How well do first-principles methods describe kagome Fe3Sn2?

Lattice constant a
- calculated, r2SCAN meta-GGA: 5.333 Å
- calculated, optB88-vdW: 5.325 Å
- calculated, PBE0: 5.388 Å
- calculated, DFT-LDA: 5.19 Å
- calculated, revPBE: 5.365 Å
- calculated, vdW-DF2: 5.499 Å
- calculated, HSE06 hybrid DFT: 5.4 Å
- calculated, DFT (PBE): 5.327 Å
- calculated, BLYP: 5.444 Å
- calculated, r2SCAN0: 5.405 Å
- calculated, DFT (PBEsol): 5.246 Å
- calculated, BEEF-vdW: 5.367 Å
- calculated, vdW-DF3-opt2: 5.287 Å
- calculated, RPBE: 5.38 Å
- experiment: 5.344 Å (rhombohedral)
- experiment: 5.34 Å

Net moment
- calculated, BEEF-vdW: 1.3 μB/atom
- calculated, r2SCAN+D3: 1.432 μB/atom
- calculated, r2SCAN meta-GGA: 1.466 μB/atom
- calculated, DFT (PBEsol): 1.194 μB/atom
- calculated, DFT (PBE): 1.228 μB/atom
- calculated, DFT-LDA: 1.056 μB/atom
- calculated, PBE0: 1.672 μB/atom
- calculated, optB88-vdW: 1.222 μB/atom
- calculated, r2SCAN0: 1.72 μB/atom
- calculated, rVV10: 1.216 μB/atom
- calculated, r2SCAN+D4: 1.448 μB/atom
- calculated, vdW-DF2: 1.26 μB/atom
- calculated, HSE06 hybrid DFT: 1.69 μB/atom
- calculated, r2SCANh: 1.636 μB/atom
- experiment: 1.18 μB/atom (roughly, at 5 K)
- experiment: 1.26 μB/atom (roughly, at 5 K, by magnetometry, on a single crystal)

Lattice constant c
- calculated, DFT (PBE): 19.82 Å
- calculated, DFT-LDA: 19.09 Å
- calculated, revPBE: 19.98 Å
- calculated, HSE06 hybrid DFT: 20.63 Å
- calculated, optB88-vdW: 19.77 Å
- calculated, BEEF-vdW: 19.93 Å
- calculated, r2SCAN meta-GGA: 20.01 Å
- calculated, PBE0: 20.61 Å
- calculated, optB86b-vdW: 19.59 Å
- calculated, rVV10: 19.93 Å
- calculated, DFT (PBEsol): 19.44 Å
- calculated, r2SCANh: 20.48 Å
- calculated, r2SCAN+rVV10: 19.77 Å
- calculated, HSEsol: 20.28 Å
- experiment: 19.845 Å (rhombohedral)